With HSE06, we obtain for HfSiTe4(110) (#36) (t_film = 3.8 Å) a theoretical band gap of 2.16 eV.

With HSE06@PBE, we obtain for the (0001) surface of alpha-quartz SiO2 (P3121) (9.1 Å film) a theoretical band gap of 5.62 eV. Measurements on bulk SiO2 (quartz, P3121) find a band gap of 9.0 eV (approximate).

With PBE+D3, we obtain for a nanosheet of CdI2-type magnesium iodide (1L) a theoretical band gap of 3.66 eV.

Calculations on a sheet of AlGaTeSe with vdW-DF2 yield a theoretical band gap of 1.56 eV.

Calculations on a sheet of Hf4P2SeS3Cl2 with GGA-PBE (remark: doubtful: the gap is so narrow that the bands may be crossed or inverted) yield a theoretical band gap of 0.14 eV.

Calculations on the (100) surface plane of Ti2CoNiSi2 (titanium cobalt nickel silicide) (#31) (t_film = 7.3 Å) with GGA-PBE yield a theoretical band gap of 0.00 eV.

Calculations on Ge2N2O(110) (#36) (t_film = 4.9 Å) with PBE0@PBE yield a theoretical band gap of 4.08 eV.

With GGA-PBEsol, we obtain for the (110) surface plane of Co-Cu-Al compound CoCuAl2 (#123) (t_film = 10.1 Å) a theoretical band gap of 0.00 eV.

Calculations on monoclinic zirconia (#14) with PBE0@PBE yield a theoretical band gap of 6.31 eV. In the lab, ZrO2 (P21/c) shows a band gap of 5.5 eV.

Calculations on the (11-20) surface of NiAs-type PtBi (P63/mmc) (8.7 Å film) with GGA-PBE yield a theoretical band gap of 0.00 eV. Experimentally, bulk PtBi (B8_1, P63/mmc) has a band gap of 0 eV (a metal, no gap).

With LDA, we obtain for AsGa3P2(010) (#8) (t_film = 11.7 Å) a theoretical band gap of 0.94 eV.

With r2SCAN+SOC, we obtain for a slab model of the (100) surface of tin antimonide (film thickness ~15 Å) a theoretical band gap of 0.00 eV.